PBE+D3(BJ) run on Bi3 Sb1 Te6 (Cm, no. 8), +1% biaxial strain parallel to (100) finished: longest Bi–X distance (X = first-shell neighbor) = 3.248 Å, strain component in the direction normal to (100) = -1.089 %
PBEsol run on WTeO6 (P4/mmm) finished: volume per atom = 13.6 Å^3/atom
AM05 run on Li2ZrMoO6 (R3) finished: electron band mass = 2.75 mₑ
PBEsol run on L10 NiFe (P4/mmm), -1.5% biaxial strain in the (001) plane (remark: without LO-TO splitting) finished: highest-frequency Γ mode without LO–TO splitting = 302 cm^-1
Tersoff (force field) run on ordered Si₀.₅Ge₀.₅ (P3m1, no. 156), -0.8% biaxial strain parallel to (0001) (remark: without LO-TO splitting) finished: highest-frequency Γ mode without LO–TO splitting = 517 cm^-1; vs experimental value: Si0.5Ge0.5 (diamond-type random alloy, Fd-3m): highest zone-centre phonon = 490 cm⁻¹ (film, 300 K, Raman scattering)
r2SCAN+rVV10 run on Hf1 O8 Ti2 W1 (Pm, no. 6), -4.5% uniaxial deformation along [100] finished: theoretical band gap E_g = 0.00 eV
PET-OMAD-S (machine-learned potential) run on Ti4V3N7 (C2/m), -1% uniaxial strain along [100] finished: volume per atom = 8.9 Å^3/atom
rev-vdW-DF2 run on Cd2 S3 Sn2 Te1, 2D form finished: mean density of states in a window of roughly ±0.2 eV centred on E_F = 0.201 states/eV per atom